TiAlAs (space group Fdd2), (010) surface, 6.7 Å film by PBE -> E_vac − EF 3.9 eV
Ni2MgSn(110) surface (space group Fm-3m, no. 225), 6.5 Å thick film by PBE+rVV10L -> E_vac − EF 4.3 eV
HfTiN(100) surface (space group Pmn2_1, no. 31), 7.8 Å thick film by PBEsol -> E_vac − EF 3.3 eV
ruthenium (Ru), (0001) facet, 6.4 Å thick film by RPBE -> E_vac − EF 4.8 eV; vs observed: work function 5.4 eV ((0001) face)
Ca2P(10-11) surface (space group R-3m, no. 166), 7.1 Å thick film by r2SCAN -> E_vac − EF 2.7 eV
NiFe(11-20) surface (space group R-3m, no. 166), 5.0 Å thick film by PBE -> E_vac − EF 4.3 eV
SnPb2CGe2(100) surface (space group I-4m2, no. 119), 4.2 Å thick film by PBE (remark: doubtful) -> E_vac − EF 4.4 eV
RhCo2(10-10) surface (space group P-3m1, no. 164), 11.3 Å thick film by RPBE -> E_vac − EF 4.4 eV
TiCoSi(100) surface (space group Pnma, no. 62), 12.1 Å thick film by r2SCAN -> E_vac − EF 4.9 eV
beta-LiPb (space group Pm-3m), (110) surface, 12.4 Å film by r2SCAN+D3(BJ) -> E_vac − EF 3.8 eV
γ-titanium aluminide(110) surface (space group P4/mmm, no. 123), 6.0 Å thick film by PBEsol -> E_vac − EF 4.1 eV
ordered HfSeTe0.75S0.25 (space group P3m1, no. 156), freestanding sheet, 2 monolayers by PBE+D3(BJ) (remark: doubtful) -> E_vac − EF 4.9 eV
TiMoNH (space group R3m), (11-20) surface, 7.4 Å film by PBE -> E_vac − EF 3.6 eV
1T-Nb2CS2 (space group P-3m1), sheet, 3 layers by LDA -> E_vac − EF 5.8 eV
SnGe (space group P-3m1), (10-10) surface, 11.1 Å film, hydrogen-capped by PBEsol -> E_vac − EF 4.3 eV
tungsten mononitride (WN), thin film exposing the (10-10) face, ~8 Å thick, outermost W replaced by Ta by PBE -> E_vac − EF 4.3 eV
ZrNb3(010) surface (space group Cmmm, no. 65), 7.2 Å thick film by PBEsol -> E_vac − EF 4.5 eV
Ta5NbN6(10-10) surface (space group P-62m, no. 189), 4.5 Å thick film by PBEsol -> E_vac − EF 4.6 eV
CoNiGeSi (space group Pmc21), (110) surface, 8.4 Å film by LDA -> E_vac − EF 4.8 eV
tungsten (W), thin film exposing the (111) face, thickness ≈ 7 Å by PBEsol -> E_vac − EF 4.4 eV
gold (Au), (111) facet, 21.6 Å thick film by LDA -> E_vac − EF 5.6 eV; vs observed: work function 5.54 eV (fcc, (111) face, secondary electron cut-off)
ZrPtP2F2 (space group Pm, no. 6), freestanding sheet, 1L by PBE+D3(BJ) (remark: doubtful) -> E_vac − EF 4.8 eV
dimolybdenum nitride (Mo2N) (space group R-3m, no. 166), (10-11) facet, 7.4 Å thick film by PBEsol -> E_vac − EF 4.0 eV; vs observed: Mo2N (phase not stated): work function 5.33 eV
IrCoNiSi6 (space group I4mm), (100) surface, 7.7 Å film by PBE -> E_vac − EF 4.7 eV